{"formula": "BaAsF", "sg": "Cmcm, orthorhombic", "case": "biaxially strained by -2% in the (001) plane", "xc": "PET-MAD-S 1.6 (machine-learned potential)", "remark": "without LO-TO splitting", "highest Γ-point phonon frequency [cm⁻¹]": 259}
{"formula": "PdSe2", "sg": "P-3m1", "case": "on the lattice of PdTe2", "xc": "r²SCAN+rVV10", "remark": "without LO-TO splitting", "highest Γ-point phonon frequency [cm⁻¹]": 203, "observed": "unstrained PdSe2 (orthorhombic puckered pentagonal layered, Pbca): highest zone-centre phonon 271.5 cm⁻¹ (300 K, Raman)"}
{"formula": "Nb4CN", "sg": "I-4m2, tetragonal", "xc": "PET-OMAD-S (machine-learned potential)", "remark": "without LO-TO splitting", "highest Γ-point phonon frequency [cm⁻¹]": 664}
{"formula": "ordered Mg0.2Cd0.4Zn0.4O", "sg": "R3m, rhombohedral", "case": "(10-10)-plane biaxial strain: +2%, cell clamped out of plane", "xc": "DFT (PBEsol)", "remark": "without LO-TO splitting", "highest Γ-point phonon frequency [cm⁻¹]": 567}
{"formula": "YSbOS2", "sg": "P4/nmm, tetragonal", "case": "using the BiSbOS2 cell parameters", "xc": "r²SCAN+D3(BJ)", "remark": "without LO-TO splitting", "highest Γ-point phonon frequency [cm⁻¹]": 537}
{"formula": "CsBeBrCl2", "sg": "Cc", "case": "-2.4% uniaxial strain along [100]", "xc": "DFT (r2SCAN)", "remark": "without LO-TO splitting", "highest Γ-point phonon frequency [cm⁻¹]": 610}
{"formula": "Li2RaGeSe4", "sg": "I-42m, tetragonal", "case": "biaxially strained by +0.8% in the (001) plane", "xc": "DFT (r2SCAN)", "remark": "without LO-TO splitting", "highest Γ-point phonon frequency [cm⁻¹]": 285}
{"formula": "Na3AgF3Br", "sg": "Pm-3m, cubic", "xc": "DFT (r2SCAN)", "remark": "without LO-TO splitting", "highest Γ-point phonon frequency [cm⁻¹]": 366}
{"formula": "MoPdNi2Ge2", "sg": "P4mm, tetragonal", "case": "-0.5% strain applied along the [001] axis", "xc": "DFT (PBEsol)", "remark": "without LO-TO splitting", "highest Γ-point phonon frequency [cm⁻¹]": 291}
{"formula": "Ba3Mg4O7", "sg": "Immm", "xc": "MACE-MPA-0 (machine-learned potential)", "remark": "doubtful: it relaxed to a cell whose proportions differ from the given one's by over 8%; without LO-TO splitting", "highest Γ-point phonon frequency [cm⁻¹]": 616}
{"formula": "IrPt2Pd", "sg": "P4/mmm, tetragonal", "case": "using the CoPt2Pd cell parameters", "xc": "DFT (r2SCAN)", "remark": "without LO-TO splitting", "highest Γ-point phonon frequency [cm⁻¹]": 222}
{"formula": "Mg3Zn3S2Se4", "sg": "Cm, monoclinic", "case": "+1% strain applied along the [010] axis", "xc": "DFT (r2SCAN)", "remark": "without LO-TO splitting", "highest Γ-point phonon frequency [cm⁻¹]": 346}
{"formula": "InB3N4", "sg": "Pm, monoclinic", "xc": "DFT (r2SCAN)", "remark": "without LO-TO splitting", "highest Γ-point phonon frequency [cm⁻¹]": 1235}
{"formula": "Ta3AlC2", "sg": "P63/mmc, hexagonal", "case": "+0.5% strain applied along the [0001] axis", "xc": "DFT (r2SCAN)", "remark": "without LO-TO splitting", "highest Γ-point phonon frequency [cm⁻¹]": 696}
{"formula": "Sn2TiS2Se4", "sg": "P-3m1", "case": "-1.5% biaxial strain in the (0001) plane", "xc": "rVV10", "remark": "without LO-TO splitting", "highest Γ-point phonon frequency [cm⁻¹]": 289}
{"formula": "TaAs", "sg": "I41md, tetragonal", "xc": "SevenNet-0+D3(BJ) (machine-learned potential)", "remark": "without LO-TO splitting", "highest Γ-point phonon frequency [cm⁻¹]": 228, "observed": "highest zone-centre phonon 261 cm⁻¹ (at room temperature, by polarised Raman scattering, on a single crystal)"}